Computed values

When Yb2SiO4 in Fddd is calculated with DFT-r2SCAN, the magnetic moment is 0.00 Bohr magnetons per atom. We ran r2SCAN+D4 on SeOCl2 in P-1 and found that its volumetric mass density is 2.76 g/cm3 and its decomposition energy (negative if stable) is 6 meV/atom. We ran r2SCAN+rVV10 on 1T-MnO2 and found that its largest site-resolved magnetic moment is 2.57 μB, its saturation magnetization is 1.12 T and its energy gain of the FM state over the most stable alternative spin configuration is 1 meV per magnetic atom. Measurements on MnO2 (P42/mnm) find an ordered moment of 2.34 μB (for Mn). When Y3Sb in P6_3/mmc is calculated with DFT-PBE, the volume per atom is 28.1 Å³ per atom. When KAuO2 in Pmmm is calculated with r2SCAN+rVV10, the volumetric mass density is 7.24 g/cm3. Experiment gives it a density of 7.06 g/cm³ (X-ray powder diffraction). We ran DFT-r2SCAN on TiVFeSb in F-43m and found that its formation energy per atom is -0.08 eV/atom. When MgPd2Sb in Fm-3m is calculated with DFT-PBE, the calculated bandgap is 0.00 eV. When LaFe2Si2 in I4/mmm is calculated with DFT-r2SCAN, the volumetric mass density is 5.94 g/cm3 and the cohesive energy per atom is 5.00 eV/atom.